Calculated properties

Q: What does r2SCAN give for Sn$_\text{Zn}$ in Mg$_6$IrZn (I4/mmm, tetragonal) (substitution level 1/9)?
A: The lattice constant a is 4.554 Å, the lattice constant c is 14.52 Å, the mean distance from the doped site to its 8 nearest neighbours is 2.855 Å and the change in volume per atom is 0.459 %.

Q: What does r2SCAN give for AgGaSnS$_4$ (I-4, tetragonal)?
A: The lattice constant a is 5.775 Å and the lattice constant c is 10.19 Å.

Q: What does r2SCAN give for Sc$_\text{Ga}$ in alpha-silver gallium oxide (substitution level 1/7)?
A: The lattice constant a is 3.013 Å, the lattice constant c is 18.64 Å, the mean distance from the doped site to its 6 nearest neighbours is 2.097 Å and the change in volume per atom is 2.070 %.

Task: estimate the r2SCAN+D3(BJ) result for 6H-PbI2 (P3m1).
Answer: lattice constant a 4.581 Å, lattice constant c 21.28 Å, density 5.936 g/cm³, mean distance to the nearest neighbour 3.242 Å and mean spacing of the layers 7.094 Å
In experiments on it, a = 4.557 Å (10-layer polytype, X-ray diffraction). In experiments on PbI2 (2H, P-3m1), the density is 6.16 g/cm³.

Task: estimate the r2SCAN result for Ca$_3$Pt$_3$Cu (Cmcm, orthorhombic).
Answer: lattice constant a 4.235 Å, lattice constant b 10.22 Å and lattice constant c 13.78 Å

Task: estimate the r2SCAN+D3(BJ) result for NbW$_3$Se$_8$ (Pmm2, orthorhombic).
Answer: lattice constant a 3.340 Å, lattice constant b 12.94 Å and lattice constant c 5.784 Å

Task: estimate the r2SCAN result for Zr$_3$IrNi$_2$Zn$_3$ (P-62m, hexagonal).
Answer: lattice constant a 7.069 Å and lattice constant c 3.304 Å

Task: estimate the r2SCAN+D3(BJ) result for S$_\text{Te}$ in SiTe (silicon monotelluride) (Cmc2$_1$, orthorhombic) (12.5% S-doped).
Answer: lattice constant a 3.759 Å, lattice constant b 14.79 Å, lattice constant c 4.040 Å, mean distance from the doped site to its 2 nearest neighbours 2.176 Å and change in volume per atom -2.009 %